{"formula": "Sc2Pd4ZnIn", "sg": "R-3m", "xc": "PET-OMAD-S (machine-learned potential)", "bulk elastic modulus [GPa]": 128}
{"formula": "ScCu2O4", "sg": "I41/a", "xc": "SevenNet-l3i5 (machine-learned potential)", "GH [GPa]": 48.72, "E_Hill [GPa]": 133.8, "elastic modulus C11 [GPa]": 248.6, "elastic modulus C12 [GPa]": 130.6, "elastic modulus C13 [GPa]": 124.0, "elastic modulus C33 [GPa]": 336.1}
{"formula": "MnFe14Co", "sg": "Cmmm", "xc": "MEAM (force field)", "bulk elastic modulus [GPa]": 177}
{"formula": "SrTlO3", "sg": "Pm-3m", "xc": "optB88-vdW", "E_form [eV per atom]": -1.48}
{"formula": "wurtzite CdO", "sg": "P63mc", "case": "-2% uniaxial strain along [11-20]", "xc": "PET-OMat-S (machine-learned potential)", "volume per atom [Å^3/atom]": 17.0, "measured": "unstrained CdO (Fm-3m): volume = 12.95 Å³/atom (diffraction)"}
{"formula": "Rb2NbBr2I4", "sg": "C2/m", "xc": "DFT-LDA", "DOS near EF (about ±0.2 eV) [states/eV per atom]": 1.079}
{"formula": "O3-LiNiO2", "case": "at p = 2 GPa", "xc": "r2SCAN meta-GGA", "net magnetic moment μ [Bohr magnetons per atom]": 0.25}
{"formula": "La2Ti2O7", "sg": "C2/m", "xc": "MACE-MPA-0 (machine-learned potential)", "GH [GPa]": 25.91, "E_Hill [GPa]": 71.29, "Voigt-Reuss-Hill Poisson ratio ν_VRH": 0.376, "polycrystalline longitudinal elastic wave velocity vl [km s⁻¹]": 5.485, "polycrystalline shear wave velocity [km s⁻¹]": 2.447, "Debye temperature (elastic) [K]": 320.1}